Benchmark for C6H20Cl2N4O4S (C2/c)

### Volume
| source | value | notes |
|---|---|---|
| measured | 9.13 Å³/atom | 110 K, diffraction |
| r²SCAN+rVV10 | 8.86 Å³/atom | calculated |